| crystal | symmetry | case | functional | mean atomic volume [Å³ per atom] | observed |
|---|---|---|---|---|---|
| In4AlSb2As3 | No. 160 | - | DFT (PBEsol) | 30 | - |
| Ta | Pm-3n | - | SCAN+rVV10 | 18 | Ta (P-421m): volume 18.34 Å³/atom (diffraction) |
| Y6Cu6InGe2 | No. 12 | pressurized to 10 GPa | DFT (PBEsol) | 18 | - |
| NbTe4 | No. 124 | (100) plane strained biaxially by -1.5% | MACE-MPA-0 (machine-learned potential) | 29 | unstrained NbTe4 (P4/mcc): volume 28.88 Å³/atom (diffraction) |
| SnHg3S4 | No. 121 | - | DFT (PBEsol) | 27 | - |
| Zr5TaGe4 | No. 83 | - | PET-OMAD-S (machine-learned potential) | 18 | - |
| TiCu2Al | Fm-3m | -1.2% biaxial strain in the (111) plane | MACE-MPA-0 (machine-learned potential) | 13 | unstrained TiCu2Al (Fm-3m): volume 13.66 Å³/atom (diffraction) |
| RbKAgP | No. 11 | - | DFT (r2SCAN) | 30 | - |
| Pt2Si3 | No. 194 | - | DFT (LDA) | 16 | - |
| MgScGa6 | No. 123 | - | SOGGA11 | 19 | - |
| Ca6CrSO7 | No. 216 | - | CHGNet 0.3.0 (machine-learned potential) | 16 | - |
| Hg2Zn6SeSTe6 | Cm | - | SevenNet-l3i5 (machine-learned potential) | 29 | - |